First-principles data

| compound | symmetry | system | functional | remark | result | experiment |
|---|---|---|---|---|---|---|
| TiPd2In | P4/mmm, No. 123 | - | HSE06 | - | D(E) averaged from about 0.2 eV below to about 0.2 eV above EF 0.355 states/eV per atom; ⟨vF⟩ 4.908 10⁵ m/s | - |
| beta1-trinickel silicide | - | +1% uniaxial strain parallel to [110] | PET-OMAD-S (machine-learned potential) | - | cell volume per atom 10.4 Å³ per atom | - |
| wurtzite indium antimonide | - | under biaxial strain of -3% in the (0001) plane | r2SCAN | - | cell volume per atom 33.7 Å³ per atom | unstrained InSb (F-43m): volume = 34.12 Å³/atom (diffraction) |
| CdSiBi2 | I-42d | +1% uniaxial strain along [100] | sX-LDA | - | calculated energy gap 0.00 eV | - |
| NbCu3 | P63/mmc, No. 194 | - | PBEsol | without LO-TO splitting | highest optical phonon frequency at Γ 250 cm⁻¹ | - |
| CaNa2S2 | P-3m1, No. 164 | - | PET-OMat-S+D3(BJ) (machine-learned potential) | - | cell volume per atom 22.0 Å³ per atom | - |
| LaCo2BGe | I4mm, No. 107 | - | PBEsol | - | electrical resistivity at 300 K 27.9 micro-ohm cm | - |
| WSi2C3 | P3m1 | - | LDA | - | formation energy from the elements 0.12 eV atom⁻¹ | - |
| Zn3S2Se | I-4m2 | -0.5% biaxial strain in the (100) plane | LDA | - | calculated smallest valence-to-conduction band gap at the same k-point 1.526 eV | - |
| rhombohedral bismuth telluride | - | at p = 3 GPa | r2SCAN+D3(BJ) | - | volume strain εV -7.388 % | - |
| BaLa3Al8 | P3m1, No. 156 | - | PBEsol | - | min. optical phonon freq. at Γ (imag. as negative) 82.69 cm⁻¹; phonon-induced electrical resistivity parallel to the basal plane at 300 K 77.51 micro-ohm cm; ρc (phonon-limited, 300 K) 66.30 micro-ohm cm; EPC constant λ 0.721; electronic mean free path at T = 300 K 2.705 nm | - |
| Zn3In | P63/mmc, No. 194 | - | r2SCAN | - | calculated energy gap 0.00 eV | - |
| OsO4 | I-42m | at 2 GPa | HSE06+D3 | - | volume strain εV -14.58 % | - |
| Nb5Ag | Cmmm, No. 65 | - | PBEsol | without LO-TO splitting | highest optical phonon frequency at Γ 230 cm⁻¹ | - |
| GaAl6P4As3 | R3m | +2% biaxial strain in the (11-20) plane, other dimensions held | rev-vdW-DF2 | - | calculated energy gap 1.34 eV | - |
| SrIn2 | Imma, No. 74 | - | r2SCAN+D3(BJ) | - | D(E) averaged from about 0.4 eV below to about 0.4 eV above EF 0.345 states/eV per atom | - |
| Mo2Cu | I4/mmm, No. 139 | using the Mo2Al cell parameters | PBEsol | - | (ρλ)_ab 6.802 10⁻¹⁶ Ω m²; ρλ product along [001] 10.36 10⁻¹⁶ Ω m² | - |
| Ta4Mo | P-1, No. 2 | - | HSE06 | - | calculated energy gap 0.00 eV | - |
| hafnia (HfO2) | P42/nmc, No. 137 | at p = 5 GPa | HSE06+BSE | - | n_BSE(589 nm) 2.302 | HfO2 (phase not stated) at ambient pressure: refractive index = 1.95 (infrared) |
| In4AlAs2Sb3 | Imm2, No. 44 | - | PET-OMAD-S (machine-learned potential) | - | elastic Debye temperature θD 211.6 K | - |
| Ge3SeTe2 | Immm, No. 71 | - | PET-OMAD-S (machine-learned potential) | - | cell volume per atom 24.3 Å³ per atom | - |
| CsYS2 | P63/mmc, No. 194 | - | SevenNet-l3i5 (machine-learned potential) | - | formation energy from the elements -1.84 eV atom⁻¹ | - |
| zirconium germanate (ZrGeO4) | Cmmm, No. 65 | - | WC | - | electron band mass 0.36 m_e | - |
| Na2LiO9 | Imm2, No. 44 | - | HSE06 | - | D(E) averaged from about 0.4 eV below to about 0.4 eV above EF 0.218 states/eV per atom; ΔH_mix relative to LiO3 (Imm2) and NaO3 (Imm2) -9.251 meV/atom | - |
| Cs2Rb6TeSe3 | Fmm2, No. 42 | - | r2SCAN | - | formation energy from the elements -1.25 eV atom⁻¹ | - |
| HfPtCuIn | F-43m, No. 216 | - | PBEsol | - | bulk elastic modulus 167 GPa | - |
| InAlPBi | Pmc21 | - | r2SCAN | - | volumetric mass density 5.596 g/cc; ⟨dNN⟩ 2.549 Å; a 4.230 Å; b-axis lattice constant 7.502 Å; c-axis lattice parameter 7.140 Å; ⟨d⟩ from the Bi site to its 4 NNs 2.791 Å | - |
| InGa4Sb5 | Imm2 | - | LDA | doubtful: it includes the strain energy of another functional's geometry | formation energy from the elements -0.10 eV atom⁻¹ | - |
| Ba2Cu2HfSe3S2 | C2/m, No. 12 | - | SOGGA | - | calculated energy gap 0.00 eV | - |
| B2NAs | P-4m2, No. 115 | +1.6% uniaxial strain parallel to [001] | PBEsol+D3 | - | calculated energy gap 0.00 eV | - |
| aluminum thiophosphate (AlPS4) | I222, No. 23 | - | MS-PBEl | - | calculated smallest valence-to-conduction band gap at the same k-point 3.251 eV | - |
| CaLaAgGa | F-43m, No. 216 | - | r2SCAN | - | formation energy from the elements -0.46 eV atom⁻¹ | - |